Simulation summary

According to optPBE-vdW, Ti5Mo3C2N2 (C2, no. 5) has a calculated band gap of 0.00 eV.
At the TM level, FeNi9Zn2 (P4/mmm, no. 123) shows an electronic density of states near the Fermi level (within about 0.4 eV) of 0.862 states/eV per atom, a degree of spin polarisation around EF of -43.26 % and a largest single-site spin moment (m_max) of 2.856 μ_B.
According to SevenNet-l3i5+D3(BJ) (machine-learned potential), Bi2TaNbO8 (P2/c) (remark: without LO-TO splitting) has a highest Γ-point phonon frequency of 870 cm⁻¹.
At the DFT (PBEsol) level, LaSeH (P-6m2, no. 187) shows a lowest optical-branch frequency at the BZ center (negative for an imaginary mode) of 151.2 cm⁻¹, a relative permittivity εr (electronic contribution, averaged over directions) of 8.334, a strong optical absorption onset E_onset at 10 μm⁻¹ of 2.856 eV, a R at 589 nm of 29.18 %, an index of refraction n for 589 nm light of 3.349 and an imaginary part of the refractive index at 589 nm of 0.001.
At the DFT (PBEsol) level, Ru2NiAl (Fm-3m) (+1% biaxial strain in the (001) plane, other dimensions held) shows an electronic density of states near the Fermi level (within about 0.2 eV) of 1.162 states/eV per atom, a mean magnitude of the group velocity on the Fermi surface of 2.706 10⁵ m/s, an E_strained − E_unstrained of 3.808 meV atom⁻¹ and a mean in-plane stress (negative in compression) of 4.967 GPa.
According to EV93, CsNaZn3O4 (Cm, no. 8) has an orientationally averaged effective hole mass (harmonic average) of 1.490 m_0.
According to MS-B86bl, Ca3SiO (Imma) (-2% uniaxial strain along [100]) has a mean atomic volume of 21.4 Å3/atom. Experimentally, unstrained Ca3SiO (Pnma) has a volume of 20.98 Å³/atom (diffraction).
According to r2SCAN meta-GGA, Ti5Te4 (I4/m, no. 87) (under uniaxial strain of -1% in the [110] direction) has an E_strained − E_unstrained of 0.702 meV atom⁻¹ and an axial stress under uniaxial loading (tensile positive) of -1.031 GPa.
At the vdW-DF2 level, Bi2VAlO6 (P4/mmm, no. 123) shows a total magnetic moment per atom of 0.18 Bohr magnetons per atom.
According to r2SCAN meta-GGA, strontium titanium trioxide (SrTiO3) (Imma, no. 74) has a density of 5.088 g/cm3, an average distance from each atom to its closest neighbor of 2.097 angstrom, a lattice parameter a of 5.532 angstrom, a unit-cell edge length b of 7.818 angstrom, a length of lattice vector c of 5.539 angstrom and a ⟨d⟩ from the Sr site to its 8 NNs of 2.729 angstrom. Experiment gives SrTiO3 (Pm-3m) a density of 5.12 g/cm³ (293 K).
At the r2SCAN meta-GGA level, Rh2SiAs (Pmc2_1, no. 26) shows an electronic density of states near the Fermi level (within about 0.2 eV) of 0.164 states/eV per atom.
At the DFT (PBEsol) level, MnAl2Pb (P63/mmc) shows an electronic density of states near the Fermi level (within about 0.2 eV) of 0.890 states/eV per atom and a degree of spin polarisation around EF of -21.50 %.